Computed values

Q: What does GGA-PBE give for normal spinel MgGa2O4 (-2% biaxial strain in the (001) plane)?
A: The volumetric mass density is 5.087 g cm⁻³, the average nearest-neighbor distance ⟨d_NN⟩ is 1.985 angstrom, the minimum first-shell distance around Ga is 2.002 angstrom, the maximum first-shell bond length around gallium is 2.048 angstrom and the out-of-plane strain ε_⊥ for the (001) orientation is 2.383 %.
Experimentally, unstrained MgGa2O4 (inverse spinel, Fd-3m) has a density of 5.33 g/cm³.

Q: What does PET-OMat-S (machine-learned potential) give for monoclinic Ni3Ag3Sn2 (Pm)?
A: The K_0 is 109 GPa.

Task: estimate the MACE-MPA-0 (machine-learned potential) result for CaCu5-type YCo5 (-1.5% biaxial strain in the (10-10) plane, other dimensions held).
Answer: elastic strain energy 7.082 meV atom⁻¹ and average in-plane stress (σ_xx + σ_yy)/2 (tensile > 0) -5.722 GPa

Task: estimate the MS2 result for Lu3NiGa5 (P-62m).
Answer: density of states within about 0.2 eV of the Fermi energy 0.241 states/eV per atom

Q: What does DFT-LDA give for a sheet of Ge2SeTe (+0.5% biaxial strain in its plane) (remark: doubtful)?
A: The electron band mass is 0.16 m_e.

Q: What does GGA-PBE give for GaAl (R-3m) (+3% biaxial strain in the (10-10) plane)?
A: The density of states within about 0.2 eV of the Fermi energy is 0.408 states/eV per atom and the average in-plane stress (σ_xx + σ_yy)/2 (tensile > 0) is 0.110 GPa.

Q: What does PET-OMat-S (machine-learned potential) give for Fe5Co3Ni2 (P4/mmm)?
A: The heat of formation is -0.01 eV atom⁻¹.

Q: What does SevenNet-l3i5+D3(BJ) (machine-learned potential) give for tetradymite-type Sb2SeTe2 (+2% biaxial strain in the (0001) plane) (remark: without LO-TO splitting)?
A: The top zone-centre optical mode is 178 cm-1.
In the lab, unstrained Sb2SeTe2 (rhombohedral tetradymite-type, R-3m) shows a highest zone-centre phonon of 168 cm⁻¹ (300 K, polarised micro-Raman).

Q: What does GGA-PBEsol give for B27-TiB (+2% biaxial strain in the (001) plane, other dimensions held)?
A: The density of states within about 0.2 eV of the Fermi energy is 0.515 states/eV per atom, the elastic strain energy is 12.85 meV atom⁻¹ and the average in-plane stress (σ_xx + σ_yy)/2 (tensile > 0) is 10.73 GPa.

Q: What does PET-OMAD-S (machine-learned potential) give for InGa3Al3As7 (Cm) (remark: without LO-TO splitting)?
A: The top zone-centre optical mode is 358 cm-1.

Q: What does PBE+D3(BJ) give for cubic Ge3N4 (I-43d)?
A: The heat of formation is -0.07 eV atom⁻¹.
As measured, Ge3N4 (phase not stated) has a formation enthalpy of -15.1 kcal/mol (298 K).

Task: estimate the SevenNet-0 (machine-learned potential) result for monoclinic Sn3Ge (C2/m) (+0.75% uniaxial strain along [100]) (remark: doubtful: it relaxed to a cell whose proportions differ from the given one's by over 8%).
Answer: elastic strain energy 0.407 meV atom⁻¹ and σ (uniaxial, tension positive) 0.666 GPa

Task: estimate the PBEsol+D3(BJ)-ATM result for tetragonal YAlO3 (I4/mcm).
Answer: heat of formation -3.46 eV atom⁻¹
Measurements on YAlO3 (perovskite, Pnma) find a formation enthalpy of -1813.4 kJ/mol (298 K).

Task: estimate the GGA-PBE result for Hg4S2SeTe (P1) (P1 order with 58% unlike pairs).
Answer: heat of formation -0.27 eV atom⁻¹

Q: What does GGA-PBE give for tetragonal TaSiC2 (P-4m2) (on the lattice of VSiC2)?
A: The total DOS at the Fermi energy is 0.489 states/eV per atom and the average band velocity magnitude at E_F is 4.392 10⁵ m/s.

Q: What does r2SCAN+D3(BJ)-ATM give for monoclinic TaIrO4 (P21/c) (at 15 GPa)?
A: The electron band mass is 0.84 m_e.